We ran PBE on 2H-CuInO2 (P63/mmc) (+2.4% biaxial strain in the (0001) plane) (remark: without LO-TO splitting) and found that its highest Γ-point phonon frequency is 670 cm-1. In experiments on unstrained CuInO2 (3-layer polytype, R-3m), the highest zone-centre phonon is 678 cm⁻¹ (powder, Raman).
We ran r2SCAN on WMoN2 (Pmm2) and found that its DOS within ~0.2 eV of EF is 0.510 states/eV per atom and its average Fermi velocity is 5.451 10⁵ m/s.
We ran LDA on Hg2PBr (R3m) (-1.5% biaxial strain in the (0001) plane) and found that its V/N is 27.2 Å^3/atom.
When HfCoNiSi2 (I-4m2) (+2.4% biaxial strain in the (001) plane) is calculated with PBE, the DOS within ~0.2 eV of EF is 0.824 states/eV per atom.
We ran PET-OMat-S (machine-learned potential) on CdZn4Te5 (I-4m2) (at 4 GPa) and found that its V/N is 28.4 Å^3/atom.
When TiSiO4 (titanium orthosilicate) (Cmmm) (at the lattice parameters of SnSiO4) is calculated with HSE06, the theoretical bandgap energy is 2.60 eV.
When Fe3RuPtNi (P4mm) is calculated with PBEsol (remark: not the ground state), the ρ is 11.76 g/cc, the average nearest-neighbor distance is 2.472 angstrom, the lattice constant a is 3.018 angstrom, the cell parameter along the c axis is 8.101 angstrom and the average distance from the Ru site to its 14 nearest neighbors is 2.699 angstrom.
When a 2D form of HfNbS4 (isotropic in-plane strain of -1%) is calculated with CHGNet 0.3.0 (machine-learned potential), the energy relative to the unstrained structure is 0.970 meV per atom and the mean in-plane stress (σxx + σyy)/2 (negative in compression) is -0.459 N/m.
When Sc2InN3 (P-3m1) (on the lattice of Sc2GaN3) is calculated with HSE06, the theoretical bandgap energy is 2.13 eV.
When RuFeTe4 (P2/m) (+2% uniaxial strain along [010], other dimensions held) is calculated with HSE06, the theoretical smallest valence-to-conduction band gap at the same k-point is 1.601 eV.
When Bi2SbTe3 (P3m1) (+2% biaxial strain in the (0001) plane) is calculated with PBE+D3(BJ), the lattice constant a is 4.467 angstrom, the cell parameter along the c axis is 23.14 angstrom, the ρ is 7.661 g/cc, the average nearest-neighbor distance is 3.093 angstrom, the shortest center-to-vertex distance in the Bi coordination polyhedron is 3.076 angstrom and the distance from Bi to its farthest first-shell neighbor is 3.476 angstrom.
When a sheet of WSe2 is calculated with HSEsol, the theoretical bandgap energy is 2.05 eV.
When Sc4AlBN6 (P3m1) (on the lattice of Ga4AlBN6) is calculated with r2SCAN, the average nearest-neighbor distance is 1.805 angstrom and the average distance from the Sc site to its 4 nearest neighbors is 1.948 angstrom.
We ran HSE06@PBE on rock-salt LiBr (Fm-3m) (+3.6% shear strain between [001] and [110]) and found that its theoretical bandgap energy is 5.90 eV. In the lab, unstrained LiBr (NaCl structure, Fm-3m) shows a band gap of 7.6 eV.
We ran SevenNet-0 (machine-learned potential) on Pd2Fe3 (I4/mmm) and found that its second-order elastic constant C44 is 148.1 GPa.
When rhombohedral BaTiO3 (R3m) (-1.5% biaxial strain in the (0001) plane) is calculated with HSE06, the theoretical smallest valence-to-conduction band gap at the same k-point is 4.357 eV. When unstrained BaTiO3 (tetragonal, P4mm) is measured, the smallest direct gap is 3.05 eV (single crystal, 298 K, from k^2 extrapolation, optical absorption edge).
When C (carbon) (Fd-3m) (under uniaxial strain of +1.5% in the [001] direction) is calculated with PBEsol, the static dielectric constant is 5.8. When unstrained C (diamond, Fd-3m) is measured, the static permittivity is 5.87 (300 K, type I).
When AuAg2 (Fm-3m) is calculated with LDA, the average Fermi velocity is 10.81 10⁵ m/s.
We ran WC on Be5Fe2Al4 (C2/m) ((001) biaxial strain, ε = -3.6%) and found that its DOS within ~0.4 eV of EF is 0.377 states/eV per atom.
When delta2-molybdenum mononitride is calculated with LAK, the DOS within ~0.2 eV of EF is 0.475 states/eV per atom and the average Fermi velocity is 6.854 10⁵ m/s.
We ran PET-OMat-S (machine-learned potential) on GdCuGa2 (Cmmm) and found that its GH is 44.15 GPa and its Hill-averaged Young's modulus is 111.3 GPa.
We ran SevenNet-l3i5 (machine-learned potential) on InTlBi2 (P3m1) and found that its formation energy per atom is 0.10 eV atom⁻¹.
We ran PET-MAD-S 1.6+D3(BJ) (machine-learned potential) on AlBNSb (P-6m2) and found that its formation energy per atom is 0.32 eV atom⁻¹.
When t-selenium (at 4.5 GPa) is calculated with r²SCAN+D3(BJ), the theoretical smallest valence-to-conduction band gap at the same k-point is 0.524 eV. In the lab, Se (P3221) at ambient pressure shows a smallest direct gap of 1.95 eV (at an unstated temperature).
When a 2D form of In2SeS is calculated with HSE06@PBE (remark: doubtful), the conduction band minimum below the vacuum level is 4.22 eV.
When Co2Ni2Al3 (R-3m) ((0001) biaxial strain, ε = +1.2%) is calculated with PW91, the DOS within ~0.2 eV of EF is 1.065 states/eV per atom, the near-EF spin polarization is -47.40 % and the max. atomic spin moment ms is 1.284 μB.
When Ge4SSeTe2 (P2/m) is calculated with PET-OMat-S (machine-learned potential), the bulk elastic modulus is 49 GPa.
We ran GW (G₀W₀@LDA) on cubic barium zirconate (Pm-3m) (under uniaxial strain of +2.4% in the [111] direction) and found that its theoretical bandgap energy is 4.76 eV. In the lab, unstrained BaZrO3 (cubic perovskite, Pm-3m) shows a band gap of 4.74 eV (UV-visible transmittance).
We ran r²SCAN+rVV10 on Cs2Te (cesium telluride) (Fm-3m) and found that its V/N is 58.3 Å^3/atom.
We ran PBE on YScGaN3 (P3m1) and found that its lowest q = 0 optical phonon frequency ν_opt (minus sign if imaginary) is 82.04 cm-1 and its mean high-frequency relative permittivity is 9.719.
We ran PET-OMat-S (machine-learned potential) on MgCrPBr (Pmm2) (under +4.5% shear between [010] and [001]) and found that its energy relative to the unstrained structure is 2.198 meV per atom and its shear component of the stress tensor is 0.608 GPa.
We ran PET-OMat-S (machine-learned potential) on YSc7N8 (P4/mmm) and found that its second-order elastic constant C44 is 152.1 GPa.